rVV10 gives ZrIn (P4/nmm) an E_f of -0.07 eV per atom.
MACE-MPA-0+D3(BJ) (machine-learned potential) predicts that zinc-blende BeSe (F-43m) (remark: without LO-TO splitting) has an ω_max(Γ) of 478 cm^-1. When BeSe (F-43m) is measured, the highest zone-centre phonon is 501 cm⁻¹ (film, Raman scattering).
PBEsol gives Cu (+3% strain along [111], no Poisson relaxation) a ρλ perpendicular to the c-axis of 6.644 10⁻¹⁶ Ω m², an out-of-plane (c-axis) ρλ product of 6.710 10⁻¹⁶ Ω m², an E_strained − E_unstrained of 8.044 meV per atom and an axial stress under uniaxial loading (tensile positive) of 7.499 GPa.
revPBE gives MgZnSSe (P3m1) (at 1.5 GPa) a calculated minimum direct band gap of 1.876 eV.